Simulation summary

* monoclinic CrCuO2 in C2/m: CHGNet 0.3.0 (machine-learned potential) (remark: doubtful) volume 11.5 Å³/atom [lab value: CrCuO2 (R-3m): volume 10.91 Å³/atom (diffraction)]